Computed values

BaHgO2 (space group R-3m), -0.5% biaxial strain parallel to (0001) by PBEsol → mean atomic volume 23.3 Å³ per atom [lab value: unstrained BaHgO2 (P6322): volume 20.59 Å³/atom (diffraction)]